Computed values

Task: estimate the DFT (r2SCAN) result for Pd$_{5}$Mn$_{3}$ in P4/mmm, no. 123 (non-spin-polarized).
Answer: cell length a 2.651 Å, lattice constant c 15.13 Å, mass per unit volume 10.88 g cm⁻³ and average nearest-neighbor distance ⟨d$_{NN}$⟩ 2.581 Å

Q: What does DFT (r2SCAN) give for W$_{3}$Ta$_{2}$C$_{2}$N$_{3}$ in Amm2, no. 38 ((010) biaxial strain, ε = -1.5%)?
A: The cell length a is 2.810 Å, the lattice constant b is 2.950 Å, the lattice constant c is 24.96 Å, the mass per unit volume is 15.72 g cm⁻³, the average nearest-neighbor distance ⟨d$_{NN}$⟩ is 2.176 Å and the minimum first-shell coordination distance d$_{min}$ of N is 2.161 Å.

Q: What does DFT (r2SCAN) give for WV$_{2}$Si$_{6}$ in C222, no. 21?
A: The cell length a is 4.580 Å, the lattice constant b is 7.906 Å, the lattice constant c is 6.368 Å, the mass per unit volume is 6.542 g cm⁻³, the average nearest-neighbor distance ⟨d$_{NN}$⟩ is 2.475 Å and the minimum first-shell coordination distance d$_{min}$ of W is 2.548 Å.

Q: What does DFT (r2SCAN) give for Ni$_{5}$Ti in C2/m, no. 12?
A: The cell length a is 7.936 Å, the lattice constant b is 3.530 Å, the lattice constant c is 5.009 Å, the mass per unit volume is 8.526 g cm⁻³, the average nearest-neighbor distance ⟨d$_{NN}$⟩ is 2.469 Å and the lattice angle β of the conventional cell is 108.7 °.

Task: estimate the r2SCAN+D3(BJ) result for C$_{3}$F$_{6}$ in P$\bar{1}$, no. 2.
Answer: cell length a 5.906 Å, lattice constant b 6.175 Å, lattice constant c 6.427 Å, mass per unit volume 2.244 g cm⁻³, average nearest-neighbor distance ⟨d$_{NN}$⟩ 1.328 Å and minimum first-shell coordination distance d$_{min}$ of F 1.304 Å

Task: estimate the DFT (r2SCAN) result for ZnCd$_{2}$Te$_{3}$ in Immm, no. 71.
Answer: cell length a 4.190 Å, lattice constant b 5.996 Å, lattice constant c 12.72 Å, mass per unit volume 6.996 g cm⁻³ and average nearest-neighbor distance ⟨d$_{NN}$⟩ 2.946 Å

Task: estimate the DFT (r2SCAN) result for InSc$_{5}$N$_{6}$ in P2/m, no. 10.
Answer: cell length a 5.557 Å, lattice constant b 3.213 Å, lattice constant c 7.848 Å, mass per unit volume 5.021 g cm⁻³, average nearest-neighbor distance ⟨d$_{NN}$⟩ 2.246 Å and lattice angle β of the conventional cell 90.25 °

Q: What does DFT (r2SCAN) give for VW8 in I4/mmm?
A: The cell length a is 9.458 Å, the lattice constant c is 3.153 Å, the mass per unit volume is 17.92 g cm⁻³, the average nearest-neighbor distance ⟨d$_{NN}$⟩ is 2.719 Å, the minimum first-shell coordination distance d$_{min}$ of V is 2.715 Å and the longest center-to-vertex distance in the V coordination polyhedron is 2.715 Å.

Task: estimate the r2SCAN+D3(BJ) result for Pt$_{3}$TiS$_{3}$Te$_{4}$Se in Cm, no. 8 ((100) biaxial strain, ε = +2.4%).
Answer: cell length a 22.87 Å, lattice constant b 3.834 Å, lattice constant c 6.472 Å, mass per unit volume 7.867 g cm⁻³, average nearest-neighbor distance ⟨d$_{NN}$⟩ 2.512 Å and minimum first-shell coordination distance d$_{min}$ of S 2.374 Å

Q: What does DFT (r2SCAN) give for Ga$_{4}$N$_{3}$P in R3m, no. 160?
A: The cell length a is 3.339 Å, the lattice constant c is 33.27 Å, the mass per unit volume is 5.458 g cm⁻³ and the average nearest-neighbor distance ⟨d$_{NN}$⟩ is 1.994 Å.

Task: estimate the DFT (r2SCAN) result for Sn$_{6}$S$_{5}$ in C2/m, no. 12 (uniaxially strained by +1.6% along [001]).
Answer: cell length a 7.000 Å, lattice constant b 12.79 Å, lattice constant c 6.691 Å, mass per unit volume 5.231 g cm⁻³, average nearest-neighbor distance ⟨d$_{NN}$⟩ 2.669 Å and minimum first-shell coordination distance d$_{min}$ of S 2.641 Å

Q: What does DFT (r2SCAN) give for Pt$_{4}$RhV$_{3}$ in Amm2, no. 38 (under an applied pressure of 16 GPa)?
A: The cell length a is 4.311 Å, the lattice constant b is 5.317 Å, the lattice constant c is 9.366 Å, the mass per unit volume is 16.03 g cm⁻³, the average nearest-neighbor distance ⟨d$_{NN}$⟩ is 2.628 Å and the minimum first-shell coordination distance d$_{min}$ of Pt is 2.619 Å.

Task: estimate the DFT-PBEsol result for Pt$_{12}$CuMnTa$_{2}$ in I4/mmm, no. 139.
Answer: cell length a 5.545 Å, lattice constant c 15.49 Å, mass per unit volume 19.67 g cm⁻³, average nearest-neighbor distance ⟨d$_{NN}$⟩ 2.741 Å, minimum first-shell coordination distance d$_{min}$ of Cu 2.757 Å and longest center-to-vertex distance in the Cu coordination polyhedron 2.773 Å

Task: estimate the hybrid DFT (HSE06) result for RbGeCl3 in R-3 (remark: doubtful: two programs disagree under PBEsol).
Answer: cell length a 8.020 Å

Q: What does hybrid DFT (HSE06) give for In$_{3}$Ru in P4$_{2}$/mnm, no. 136 ((110) biaxial strain, ε = +1%)?
A: The cell length a is 7.021 Å, the lattice constant c is 7.338 Å, the mass per unit volume is 8.183 g cm⁻³, the average nearest-neighbor distance ⟨d$_{NN}$⟩ is 2.674 Å, the minimum first-shell coordination distance d$_{min}$ of Ru is 2.637 Å and the longest center-to-vertex distance in the Ru coordination polyhedron is 3.114 Å.
In experiments on unstrained In3Ru (P42/mnm), a = 7.003, c = 7.247 Å (diffraction).

Q: What does DFT (r2SCAN) give for MnIn12 in Im-3 (at 2 GPa)?
A: The cell length a is 8.551 Å, the mass per unit volume is 7.609 g cm⁻³, the average nearest-neighbor distance ⟨d$_{NN}$⟩ is 3.083 Å, the minimum first-shell coordination distance d$_{min}$ of In is 3.083 Å, the longest center-to-vertex distance in the In coordination polyhedron is 3.267 Å and the relative change in volume ΔV/V$_{0}$ is -4.144 %.

Task: estimate the DFT (r2SCAN) result for Ni$_{3}$CoHf$_{4}$Ge$_{4}$ in I$\bar{4}$2m, no. 121 ((001) biaxial strain, ε = -1%).
Answer: cell length a 5.306 Å, lattice constant c 12.83 Å, mass per unit volume 11.40 g cm⁻³, average nearest-neighbor distance ⟨d$_{NN}$⟩ 2.518 Å, minimum first-shell coordination distance d$_{min}$ of Co 2.426 Å and longest center-to-vertex distance in the Co coordination polyhedron 2.808 Å

Q: What does DFT (r2SCAN) give for Sn5STe4 in R-3m (+2% biaxial strain in the (10-10) plane)?
A: The cell length a is 4.396 Å, the lattice constant c is 55.07 Å, the mass per unit volume is 6.030 g cm⁻³, the average nearest-neighbor distance ⟨d$_{NN}$⟩ is 3.100 Å, the minimum first-shell coordination distance d$_{min}$ of S is 2.926 Å and the longest center-to-vertex distance in the S coordination polyhedron is 3.019 Å.

Task: estimate the DFT (r2SCAN) result for Zn2SSe in Pm.
Answer: cell length a 6.767 Å, lattice constant b 3.902 Å, lattice constant c 12.79 Å, mass per unit volume 4.756 g cm⁻³, average nearest-neighbor distance ⟨d$_{NN}$⟩ 2.363 Å and lattice angle β of the conventional cell 90.01 °

Task: estimate the DFT (r2SCAN) result for CaAg2Ge2 in I4/mmm.
Answer: cell length a 4.317 Å, lattice constant c 10.93 Å, mass per unit volume 6.541 g cm⁻³, average nearest-neighbor distance ⟨d$_{NN}$⟩ 2.673 Å, minimum first-shell coordination distance d$_{min}$ of Ca 3.279 Å and longest center-to-vertex distance in the Ca coordination polyhedron 3.482 Å
Experimentally, CaAg2Ge2 (I4/mmm) has a = 4.33, c = 10.93 Å (diffraction).

Q: What does DFT (r2SCAN) give for Zr$_{5}$ScN$_{6}$ in C2/m, no. 12 (under an applied pressure of 4 GPa)?
A: The cell length a is 5.574 Å, the lattice constant b is 9.653 Å, the lattice constant c is 5.572 Å, the mass per unit volume is 6.874 g cm⁻³, the average nearest-neighbor distance ⟨d$_{NN}$⟩ is 2.260 Å and the average of the 6 shortest interatomic distances from the Zr site is 2.279 Å.

Task: estimate the DFT (r2SCAN) result for AlIn$_{3}$P$_{4}$ in R$\bar{3}$m, no. 166 (uniaxially strained by +1.5% along [0001]).
Answer: cell length a 3.791 Å, lattice constant c 37.95 Å, mass per unit volume 5.224 g cm⁻³, average nearest-neighbor distance ⟨d$_{NN}$⟩ 2.673 Å, minimum first-shell coordination distance d$_{min}$ of P 2.576 Å and longest center-to-vertex distance in the P coordination polyhedron 2.770 Å

Q: What does DFT (r2SCAN) give for Ni$_{2}$Co$_{4}$WMo in Cmmm, no. 65 ((010) biaxial strain, ε = -1.2%)?
A: The cell length a is 5.041 Å, the lattice constant b is 7.088 Å, the lattice constant c is 5.042 Å, the mass per unit volume is 11.67 g cm⁻³, the average nearest-neighbor distance ⟨d$_{NN}$⟩ is 2.513 Å and the minimum first-shell coordination distance d$_{min}$ of Mo is 2.513 Å.

Task: estimate the DFT (r2SCAN) result for NbTaVN$_{3}$ in P3m1, no. 156 (under an applied pressure of 3 GPa).
Answer: cell length a 3.044 Å, lattice constant c 7.462 Å, mass per unit volume 10.17 g cm⁻³, average nearest-neighbor distance ⟨d$_{NN}$⟩ 2.132 Å, minimum first-shell coordination distance d$_{min}$ of N 2.089 Å and longest center-to-vertex distance in the N coordination polyhedron 2.221 Å

Task: estimate the DFT-PBEsol result for KNaTa2O6 in Amm2 (+3% biaxial strain in the (100) plane).
Answer: cell length a 7.820 Å, lattice constant b 5.783 Å, lattice constant c 5.783 Å, mass per unit volume 6.604 g cm⁻³, average nearest-neighbor distance ⟨d$_{NN}$⟩ 2.065 Å and minimum first-shell coordination distance d$_{min}$ of K 2.752 Å

Q: What does DFT (r2SCAN) give for PbGeTe6 in P4/mmm (+0.8% biaxial strain in the (110) plane)?
A: The cell length a is 6.309 Å, the lattice constant c is 6.416 Å, the mass per unit volume is 6.799 g cm⁻³, the average nearest-neighbor distance ⟨d$_{NN}$⟩ is 3.154 Å, the minimum first-shell coordination distance d$_{min}$ of Te is 3.154 Å and the longest center-to-vertex distance in the Te coordination polyhedron is 3.208 Å.

Q: What does r2SCAN+rVV10 give for Ge2Ga2Te5 in P-3m1 (-0.5% biaxial strain in the (0001) plane)?
A: The cell length a is 4.063 Å, the lattice constant c is 16.84 Å, the mass per unit volume is 6.364 g cm⁻³, the average nearest-neighbor distance ⟨d$_{NN}$⟩ is 2.809 Å, the minimum first-shell coordination distance d$_{min}$ of Ge is 2.876 Å and the longest center-to-vertex distance in the Ge coordination polyhedron is 2.944 Å.

Task: estimate the DFT-PBEsol result for Ni3AgSn3 in Cm.
Answer: cell length a 12.02 Å, lattice constant b 4.085 Å, lattice constant c 5.052 Å, mass per unit volume 9.021 g cm⁻³, average nearest-neighbor distance ⟨d$_{NN}$⟩ 2.546 Å and lattice angle β of the conventional cell 108.2 °

Task: estimate the DFT (r2SCAN) result for GeC in R-3m.
Answer: cell length a 3.228 Å, lattice constant c 16.40 Å, mass per unit volume 5.698 g cm⁻³ and average nearest-neighbor distance ⟨d$_{NN}$⟩ 1.786 Å

Q: What does DFT (r2SCAN) give for B$_{7}$NP$_{6}$ in I$\bar{4}$m2, no. 119 ((001) biaxial strain, ε = -1.5%)?
A: The cell length a is 3.083 Å, the lattice constant c is 31.03 Å, the mass per unit volume is 3.102 g cm⁻³, the average nearest-neighbor distance ⟨d$_{NN}$⟩ is 1.888 Å, the minimum first-shell coordination distance d$_{min}$ of B is 1.763 Å and the longest center-to-vertex distance in the B coordination polyhedron is 1.927 Å.

Q: What does DFT (r2SCAN) give for VNi6Si in P4/mmm?
A: The cell length a is 3.501 Å, the lattice constant c is 6.957 Å, the mass per unit volume is 8.400 g cm⁻³, the average nearest-neighbor distance ⟨d$_{NN}$⟩ is 2.464 Å, the minimum first-shell coordination distance d$_{min}$ of Si is 2.461 Å and the longest center-to-vertex distance in the Si coordination polyhedron is 2.475 Å.

Q: What does DFT (r2SCAN) give for Cu$_{2}$Pd$_{3}$W in P4/mmm, no. 123 ((001) biaxial strain, ε = +1%)?
A: The cell length a is 2.802 Å, the lattice constant c is 10.62 Å, the mass per unit volume is 12.55 g cm⁻³, the average nearest-neighbor distance ⟨d$_{NN}$⟩ is 2.633 Å, the minimum first-shell coordination distance d$_{min}$ of Pd is 2.588 Å and the longest center-to-vertex distance in the Pd coordination polyhedron is 2.802 Å.